First-principles data

Task: estimate the r2SCAN meta-GGA result for the barium platinum oxide BaPtO3 in Pm-3m, cubic.
Answer: energy of formation -1.5 eV/atom

Q: What does HSE06 hybrid DFT give for La7BiTi8Sb8O48 in P312, trigonal?
A: The calculated band gap is 4.1 eV.

Q: What does r2SCAN meta-GGA give for Ba4Pt4CdZn2In in P222, orthorhombic?
A: The density is 8.81 g/cm³, the energy above competing phases is 71 meV/atom, the cohesive energy is 3.79 eV/atom and the states at Fermi level is 0.43 per eV per atom.

Task: estimate the r²SCAN+rVV10 result for a (0001)-oriented surface of titanium sulfide Ti15S28 in P312, trigonal.
Answer: surface energy 0.1 J/m2

Task: estimate the an estimate of Ce³⁺'s light (r²SCAN+U ΔSCF and a learned potential's force constants, scaled to measurement) result for La2Si2O7 in C2/m, monoclinic.
Answer: estimated energy of Ce³⁺'s 5d-4f emission 3.18 eV

Q: What does r2SCAN meta-GGA give for the barium gold silicide BaAuSi in P213, cubic?
A: The volume is 26 Å³/atom.

Task: estimate the r²SCAN+rVV10 result for a (01-11)-oriented surface of aluminum oxide Al2O in P-3m1, trigonal.
Answer: surface energy 1.2 J/m2

Task: estimate the r2SCAN meta-GGA result for intermetallic MnRh2Al4 in R-3m, rhombohedral.
Answer: volume 15 Å³/atom